Calculated properties

Formula & Space group & System & Method & Cell volume per atom [Å3/atom] & experimental value \\
\hline
GaAlB2N4 & Cm & - & TM & 8 & - \\
Mg4Pt3AuGa2 & C2 & +3% biaxial strain in the (001) plane & r2SCAN+SOC & 18 & - \\
α-titanium(III) oxide & - & - & hybrid DFT (HSE06) & 10 & volume = 10.53 Å³/atom (diffraction) \\
Ga2InSb2 & P-3m1 & - & r2SCAN+SOC & 28 & - \\
RbLiBr2 & Immm & -0.75% uniaxial strain along [100] & DFT (PBEsol) & 30 & unstrained RbLiBr2 (Cmcm): volume = 31.56 Å³/atom (diffraction) \\
Y2PtNi & P4/mmm & - & MACE-MPA-0 (machine-learned potential) & 21 & - \\
SrPb5Te6 & C2/m & - & optB88-vdW & 37 & - \\
In5GaP6 & P31m & - & DFT (PBEsol) & 24 & - \\